DFT results

Task: estimate the HSE06 hybrid DFT result for FeCrO4 in I-4.
Answer: computed lowest direct bandgap 1.64 eV

Q: What does HSE06 hybrid DFT give for LiBe2(BO3)F2 in C2?
A: The computed lowest direct bandgap is 7.47 eV.

Q: What does r2SCAN+U give for Li3Cr2O5 in P1?
A: The computed lowest direct bandgap is 0.36 eV.

Measurements on BaSnO3 (Pm-3m) find a smallest direct gap of 3.57 eV (cubic perovskite, single crystal, 300 K, STEM-EELS).
Q: What does r2SCAN meta-GGA give for cubic BaSnO3 in Pm-3m?
A: The computed lowest direct bandgap is 2.04 eV.

Task: estimate the r2SCAN meta-GGA result for GdHS in P-6m2.
Answer: computed lowest direct bandgap 2.77 eV

Q: What does HSE06 hybrid DFT give for BaSnP2S6 in P21?
A: The computed lowest direct bandgap is 3.37 eV.

Task: estimate the HSE06 hybrid DFT result for Ra3TiS5 in I4/mcm.
Answer: computed lowest direct bandgap 2.44 eV

Q: What does HSE06 hybrid DFT give for HgHf(PO4)2 in C2/m?
A: The computed lowest direct bandgap is 5.17 eV, the density is 5.03 g/cm^3 and the signed distance to the hull of all other phases (positive above) is -21 meV per atom.

Q: What does HSE06 hybrid DFT give for lautite (CuAsS) in Pnma?
A: The computed lowest direct bandgap is 0.97 eV.

Q: What does HSE06 hybrid DFT give for BaAgAs in P63/mmc?
A: The computed lowest direct bandgap is 0.59 eV, the density is 6.34 g/cm^3 and the signed distance to the hull of all other phases (positive above) is -98 meV per atom.

Task: estimate the HSE06 hybrid DFT result for PtSnI8 in C2.
Answer: computed lowest direct bandgap 1.10 eV

Task: estimate the HSE06 hybrid DFT result for SrCaBr4 in P2/m.
Answer: computed lowest direct bandgap 5.55 eV

Task: estimate the HSEsol result for KSr4O4F in I4/m.
Answer: computed lowest direct bandgap 5.09 eV and density 4.61 g/cm^3

Task: estimate the HSE06 hybrid DFT result for LaN in Pnma.
Answer: computed lowest direct bandgap 0.88 eV

Q: What does HSE06 hybrid DFT give for cubic RuTe2?
A: The computed lowest direct bandgap is 1.02 eV.

Task: estimate the r2SCAN meta-GGA result for NaZrNSe in Pmmn.
Answer: computed lowest direct bandgap 1.52 eV

Task: estimate the HSE06 hybrid DFT result for IrO(OH) in Pmn21.
Answer: computed lowest direct bandgap 3.46 eV

Task: estimate the HSE06 hybrid DFT result for Ag2CuVTe4 in P-42m.
Answer: computed lowest direct bandgap 1.26 eV

Q: What does HSE06 hybrid DFT give for BiIrS3 in R-3?
A: The computed lowest direct bandgap is 1.05 eV.

Experimentally, CdIn2Se4 (I-4) has a smallest direct gap of 1.49 eV (β, absorption edge).
Task: estimate the HSE06 hybrid DFT result for beta-CdIn2Se4 in I-4.
Answer: computed lowest direct bandgap 1.87 eV

Task: estimate the r2SCAN+U result for KCo2F7 in I4/mmm.
Answer: computed lowest direct bandgap 2.89 eV

Q: What does r2SCAN+rVV10 give for CaMnSi in P4/nmm?
A: The computed lowest direct bandgap is 0.12 eV.

Q: What does HSE06 hybrid DFT give for InAlS3 in R3c?
A: The computed lowest direct bandgap is 2.69 eV.

Q: What does HSE06 hybrid DFT give for La4I9Br3 in Pmm2?
A: The computed lowest direct bandgap is 2.85 eV.

Q: What does r2SCANh give for Na2Cd4S5 in R3m?
A: The computed lowest direct bandgap is 1.87 eV, the density is 4.11 g/cm^3 and the signed distance to the hull of all other phases (positive above) is 61 meV per atom.

Q: What does HSE06 hybrid DFT give for NaTiO(AsO4) in Cmme?
A: The computed lowest direct bandgap is 5.87 eV.

Experiment gives NaBeSb (P63/mmc) a density of 3.71 g/cm³ (Ni2In type, directly measured density).
Task: estimate the HSEsol result for NaBeSb in P63/mmc.
Answer: computed lowest direct bandgap 2.12 eV, density 3.76 g/cm^3 and signed distance to the hull of all other phases (positive above) -5 meV per atom

Q: What does HSE06 hybrid DFT give for KYTa2O7 in I-4m2?
A: The computed lowest direct bandgap is 4.42 eV, the density is 6.62 g/cm^3 and the signed distance to the hull of all other phases (positive above) is 58 meV per atom.

Q: What does DFT (PBE) give for BiScF6 in Imma?
A: The computed lowest direct bandgap is 4.43 eV.

Task: estimate the HSE06 hybrid DFT result for H2TeO4 in P21/c.
Answer: computed lowest direct bandgap 3.98 eV

Q: What does HSEsol give for NaCuAl2Te4 in I-4?
A: The computed lowest direct bandgap is 2.27 eV and the density is 4.52 g/cm^3.

Q: What does HSE06 hybrid DFT give for AuClF in Ibam?
A: The computed lowest direct bandgap is 2.50 eV.